Simulation summary

Calculations on LaNiO3 (R-3c) with DFT (r2SCAN) yield a mean atomic volume of 11.1 Å³/atom. Experiment gives it a volume of 11.25 Å³/atom (diffraction).
Calculations on the niobium molybdenum chromium carbide NbMoCr<sub>2</sub>C<sub>2</sub> (P4mm) with DFT (r2SCAN) yield a mean atomic volume of 11.2 Å³/atom.
Calculations on the titanium silicide TiSi (Cmmm) with DFT (r2SCAN) yield a mean atomic volume of 14.4 Å³/atom.
Calculations on the manganese ruthenium rhodium germanide MnRuRhGe (F-43m) with DFT-PBEsol yield a mean atomic volume of 13.2 Å³/atom.
With OFR2, we obtain for GeO<sub>2</sub>SnSr<sub>6</sub> (Imm2) a mean atomic volume of 26.0 Å³/atom.
With r²SCAN-L, we obtain for the lead bismuth oxide PbBi<sub>2</sub>O<sub>6</sub> (P-31m) a mean atomic volume of 16.2 Å³/atom.
With CHGNet 0.3.0 (machine-learned potential), we obtain for Cu2Al3 (P-3m1) a mean atomic volume of 15.1 Å³/atom.
Calculations on MoNbSSe<sub>5</sub>W (Cm) with GFN1-xTB (tight binding) yield a mean atomic volume of 18.1 Å³/atom.
With r²SCAN+D3(BJ), we obtain for the tantalum molybdenum selenide TaMo<sub>2</sub>Se<sub>6</sub> (Cm) a mean atomic volume of 20.8 Å³/atom.
Calculations on Hf<sub>2</sub>S<sub>9</sub>SeSn<sub>3</sub> (Cm) with PET-MAD-S 1.6+D3(BJ) (machine-learned potential) yield a mean atomic volume of 23.1 Å³/atom.
Calculations on intermetallic Ta<sub>2</sub>Nb<sub>3</sub>Fe (Cm) with DFT (r2SCAN) yield a mean atomic volume of 16.9 Å³/atom.
Calculations on Ga<sub>8</sub>PSb<sub>7</sub> (P3m1) with PET-OMat-S (machine-learned potential) yield a mean atomic volume of 28.8 Å³/atom.
With DFT-PBEsol, we obtain for AlAu<sub>3</sub>Ga<sub>2</sub>Ti<sub>3</sub>Zn<sub>3</sub> (P-1) a mean atomic volume of 15.3 Å³/atom.
With GFN1-xTB (tight binding), we obtain for the molybdenum tungsten sulfide MoW<sub>3</sub>S<sub>6</sub> (Pm) a mean atomic volume of 17.2 Å³/atom.
With SevenNet-l3i5+D3(BJ) (machine-learned potential), we obtain for Cs2AgCoCl6 (P-3m1) a mean atomic volume of 27.5 Å³/atom.
With DFT-PBEsol, we obtain for Hg<sub>2</sub>STe (I-42d) a mean atomic volume of 29.6 Å³/atom.
With DFT-PBEsol, we obtain for Mg3Lu3Ir2Au (P-62m) a mean atomic volume of 19.8 Å³/atom.
Calculations on the tantalum niobium oxide TaNbO<sub>5</sub> (Cm) with MS2 yield a mean atomic volume of 17.8 Å³/atom.
Calculations on Zn2Si2PSbAs2 (C2) with hybrid DFT (HSE06) yield a mean atomic volume of 22.2 Å³/atom.
Calculations on CaAg2Zn2 (I4/mmm) with DFT-PBEsol yield a mean atomic volume of 19.6 Å³/atom.
With DFT-PBEsol, we obtain for A15 Nb<sub>3</sub>Te a mean atomic volume of 17.7 Å³/atom.
With MACE-MPA-0 (machine-learned potential), we obtain for K2Na2ThO4 (C2/m) a mean atomic volume of 19.2 Å³/atom.
With MACE-MPA-0 (machine-learned potential), we obtain for the platinum aluminum indium silicide Pt<sub>6</sub>Al<sub>3</sub>In<sub>5</sub>Si (R3) a mean atomic volume of 18.7 Å³/atom.
Calculations on intermetallic Ti<sub>12</sub>HfIn<sub>3</sub> (Imm2) with PET-OMat-S (machine-learned potential) yield a mean atomic volume of 18.4 Å³/atom.
Calculations on the cesium protactinium fluoride Cs<sub>2</sub>PaF<sub>7</sub> (C2/c) with PET-MAD-S 1.6 (machine-learned potential) yield a mean atomic volume of 18.6 Å³/atom. In experiments on it, the volume is 18.07 Å³/atom (100 K, diffraction).
With hybrid DFT (HSE06), we obtain for La2SnO5 (Pbam) a mean atomic volume of 13.5 Å³/atom.
With DFT (r2SCAN), we obtain for the palladium telluride Pd<sub>2</sub>Te<sub>3</sub> (R-3m) a mean atomic volume of 24.1 Å³/atom.
With rVV10, we obtain for monoclinic CaMnCl4 (P2/m, No. 10) a mean atomic volume of 25.0 Å³/atom.
Calculations on the manganese cobalt silicide MnCoSi<sub>2</sub> (C2/m) with hybrid DFT (HSE06) yield a mean atomic volume of 10.2 Å³/atom.
Calculations on Tl2ZnSnSe4 (I-42m) with DFT-PBEsol yield a mean atomic volume of 26.1 Å³/atom.
With hybrid DFT (HSE06), we obtain for Ba2LaNbO6 (C2/m) a mean atomic volume of 16.0 Å³/atom. In the lab, it shows a volume of 16.10 Å³/atom (diffraction).
With rev-vdW-DF2, we obtain for GeIn2Te4 (C2/m) a mean atomic volume of 30.1 Å³/atom.